tetragonal ZrSiS (P4/nmm, tetragonal), (001) biaxial strain, ε = -0.5%; DFT-LDA; volume: 16 Å³/atom; vs expt.: unstrained ZrSiS (P4/nmm): volume = 16.86 Å³/atom (diffraction)
rhombohedral Ru4CSi3 (R3, rhombohedral); DFT (PBE) (remark: doubtful: the gap is so narrow that the bands may be crossed or inverted); calculated band gap: 0.0 eV
cubic InAl3N4 (Pm-3m, cubic); DFT (PBE); volume: 10 Å³/atom
Ge2SbBiTe5 (P3m1); DFT-LDA (remark: doubtful: it includes the strain energy of another functional's geometry); formation energy: -0.1 eV/atom
tetragonal RuHfSr2O6 (I4/m, tetragonal); SevenNet-0 (machine-learned potential); volume: 13 Å³/atom
Sn2SSe, sheet; DFT (PBE); mean electron effective mass: 0.14 m_e
trigonal MoWSe2Te2 (P3m1, trigonal), +2.25% (0001) biaxial strain, out-of-plane dimension fixed; PBE+D3(BJ) (remark: doubtful); mean electronic relative permittivity: 15.70; long-wavelength refractive index (mean over directions): 3.962
zinc-blende HfC; DFT (PBEsol) (remark: doubtful); volume: 16 Å³/atom